Crystal & Space group & Case & Theory & Remark & Result & experiment \\
\hline
CaAgP & P63/mmc & - & GGA-PBEsol & - & volume 20 Å³ per atom & CaAgP (P-62m): volume 19.93 Å³/atom (diffraction) \\
Ca1 O6 Sc2 Zr1 & R3 & under 5 GPa pressure & r²SCAN & without LO-TO splitting & top optical phonon 685 cm⁻¹ & - \\